Calculated properties

| Formula | Space group | Case | Functional | Remark | Result | experiment |
|---|---|---|---|---|---|---|
| SiGeN2O | P2_1 | Sb_Ge defect, substitution level 1/6 | HSE06@PBE | - | theoretical gap between filled and empty levels 1.322 eV; net spin moment of the cell 1 μB; largest spin moment on one atom 0.182 μB | - |
| L12 CuPd3 | - | - | MEAM (force field) | - | volume 13.8 Å³/atom | - |
| Ti3Co3SiGe2 | P-6 | - | GGA-PBE | - | formation energy -0.65 eV/atom | - |
| D023 zirconium trialuminide(100) surface | - | slab thickness = 4.0 Å | r²SCAN | - | work function 4.01 eV | ZrAl3 (phase not stated): work function 3.31 eV (1400 K, approximate) |
| tin(IV) selenide | - | neutral V_Sn defect in a sheet, 36-atom supercell at +0.5% equibiaxial in-plane strain, selenium-rich environment | PET-OMat-S+D3(BJ) (machine-learned potential) | - | formation energy 2.46 eV | - |
| zinc-blende boron nitride | - | - | DFT-LDA | - | theoretical smallest direct gap 8.726 eV | BN (hexagonal (layered), P63/mmc): smallest direct gap 6.42 eV (film, 300 K, photocurrent excitation spectroscopy) |
| Cd2PI(11-20) surface | P3m1 | slab thickness = 6.5 Å | PBEsol+D3 | - | electron affinity 3.88 eV | - |
| In3P2As | Imm2 | - | RPBE | without LO-TO splitting | highest zone-center phonon 302 cm-1 | - |